Calculated properties

## C26H12Br4GaS14 (P21/m), +0.8% biaxial strain in the (001) plane
HSE06+D3(BJ) results
V/N: 15.7 Å³/atom
experiment: unstrained C26H12Br4GaS14 (P21/m): volume = 16.26 Å³/atom (298 K, diffraction)

## cubic trinickel silicide (Pm-3m, no. 221), shear strain of +2.4% between the [110] and [001] directions
HSE06 hybrid DFT results
computed band gap E_g: 0.00 eV
experiment: unstrained Ni3Si (Pm-3m): band gap = 0 eV (metallic, no gap)

## AlTa3 (Immm)
r2SCAN meta-GGA results
electronic DOS in a window of about ±0.2 eV centered on the Fermi energy: 0.763 states/eV per atom
⟨v_F⟩: 3.562 10⁵ m/s

## CsAgZnSe2 (Cmme)
GGA-PBEsol results
transverse elastic wave velocity in the polycrystal: 1.289 km/s
Debye temperature from elastic wave velocities: 141.2 K

## tetragonal Cu4FeS5 (I-4, no. 82)
r2SCAN meta-GGA results
volumetric mass density: 4.455 g/cm3
mean nearest-neighbour (NN) spacing: 2.230 angstrom
lattice parameter a: 8.209 angstrom
c lattice constant: 5.203 angstrom

## hexagonal ZnNi6Ti (P-6m2, no. 187)
OFR2 results
magnetization M: 0.08 μB/atom

## rhombohedral ScSb3Se6 (R-3m, no. 166), +1% (0001) biaxial strain
r²SCAN+rVV10 results
energy relative to the unstrained structure: 1.648 meV atom⁻¹
mean in-plane normal stress in the tension-positive convention: 1.016 GPa

## tetragonal ZrK2Br5Cl (I4mm, no. 107)
HSE06 hybrid DFT results
V/N: 33.9 Å³/atom

## V3GaC (Pm-3m), on the lattice of Ti3GaC
LDA (VWN) results
magnetization M: 0.22 μB/atom

## SrRuTeO6 (P312), -2.25% biaxial strain in the (0001) plane, other dimensions held
DFT-LDA results
computed band gap E_g: 0.00 eV

## rhombohedral Zn5CdS4Te2 (R3, no. 146)
PET-OMat-S (machine-learned potential) results
shear modulus (VRH average): 23.93 GPa
Hill-averaged Young's modulus: 62.78 GPa
elastic stiffness c11: 91.04 GPa
elastic stiffness c12: 42.40 GPa
elastic stiffness c13: 32.15 GPa
elastic stiffness c33: 104.6 GPa

## monoclinic Ag2Sb2SeS5 (Cm, no. 8), under 3 GPa
GGA-PBEsol results
V/N: 22.4 Å³/atom

## orthorhombic TaLa3S7 (Cmcm, no. 63), +2% (001) biaxial strain
M06-2X results
computed minimum direct band gap: 4.424 eV

## CoPt7 (Fm-3m)
r²SCAN+rVV10 results
V/N: 14.8 Å³/atom

## Sr2Bi2O2Se3 (C2/m)
GGA-PBEsol results
electron effective mass m*: 0.32 m₀

## monoclinic Ga4AuAgPt2 (Pm, no. 6), +2% (010) biaxial strain
vdW-DF3-opt2 results
electronic DOS in a window of about ±0.2 eV centered on the Fermi energy: 0.253 states/eV per atom

## rhombohedral Al6NAs5 (R3, no. 146)
GGA-PBEsol results
ΔH_f: -0.49 eV per atom

## orthorhombic MgBa5 (Cmmm, no. 65)
r2SCAN meta-GGA results
ΔH_f: 0.04 eV per atom

## cubic AlBa2SbO6 (Fm-3m, no. 225)
GGA-PBEsol results
remark: without LO-TO splitting
highest-frequency Γ mode without LO–TO splitting: 722 1/cm

## rhombohedral HgCoF2 (R-3m, no. 166), parallel magnetic moments
AM05 results
V/N: 14.2 Å³/atom

## tetragonal Al3Co4Nb (P4/mmm, no. 123)
GGA-PBEsol results
V/N: 11.8 Å³/atom

## cubic BiAgRb2F6 (Fm-3m, no. 225)
SCAN+rVV10 results
ΔH_f: -2.41 eV per atom

## Ti3Pd2PtGe2Si (Amm2)
r2SCAN meta-GGA results
V/N: 15.3 Å³/atom

## tetragonal Ir2HfY (P4/mmm, no. 123)
SOGGA results
wavenumber of the lowest-lying optical phonon at the Brillouin zone centre (negative if imaginary): 89.15 1/cm